stannite Cu2CdSiTe4 was studied in HSE06 with spin-orbit coupling where it matters, at 300 K, where its valence-band DOS effective mass m_d* from HSE06 equals 0.66 m0. orthorhombic Sm11Mg9Ni4 [Cmmm, no. 65] was studied in DFT (r2SCAN) (remark: 4f moments left out; the magnetic order is undecided), where its site magnetic moment (max.) equals 0.18 μB, its spontaneous magnetization equals 0.00 T, its absolute DOS spin polarization at E_F equals 0.00 % and its min(E_non-FM) − E_FM equals -2 meV per magnetic atom. In experiments on Li2O (Fm-3m), the volume is 8.26 Å³/atom (diffraction). Within DFT (r2SCAN), Li2O [Fm-3m] is found to have a volume per atom of 8.0 Å3/atom. The (100) face of orthorhombic Cu2SnTeS2 [Cmc21, no. 36] was studied in DFT (r2SCAN), where its surface energy σ equals 0.31 J/m2. trigonal Cs2SnF6 [P-3m1, no. 164] was studied in hybrid DFT (HSE06), where its calculated VBM–CBM gap equals 8.05 eV. Within hybrid DFT (HSE06), LiZnInF6 [P321] is found to have a calculated min. direct gap of 6.62 eV. Within DFT (r2SCAN), trigonal SrAl2Ge2 [P-3m1, no. 164] is found to have a formation energy of the most stable exchange antisite pair of 2.22 eV. Within r2SCAN+U, tetragonal CrOF3 [P41, no. 76] is found to have a ρ of 3.53 g/cc and a formation energy ΔE_cp relative to the most competing phases of 165 meV/atom. In experiments on RbPO3 (P21/c), the volume is 16.50 Å³/atom (diffraction). Within hybrid DFT (HSE06), orthorhombic RbPO3 [Pnma, no. 62] is found to have a volume per atom of 18.3 Å3/atom. triclinic CuZr3(P2O7)4 [P1, no. 1] was studied in hybrid DFT (HSE06), where its calculated VBM–CBM gap equals 0.77 eV. A dilute Mn impurity in tetragonal W8Cr [I4/mmm, no. 139] was studied in DFT (r2SCAN), where its dissolution energy of manganese equals 0.13 eV, its Mn solution enthalpy at saturation equals 0.13 eV and its lattice volume change per dissolved manganese atom equals 1.3 Å³. Within DFT (r2SCAN), orthorhombic NbSiO4 [Amm2, no. 38] is found to have a volume per atom of 11.6 Å3/atom.